Simulation summary

Compound, Symmetry, System, Method, Result, measured
Sr2ZrTiO6, P4/mcc, "(001) biaxial strain, ε = +2%", PET-OMAD-S (machine-learned potential), average volume per atom 13.1 Å^3/atom, -
2H β-gallium monoselenide, -, -, GW (G0W0@PBE), calculated Eg 1.79 eV, band gap 2.0 eV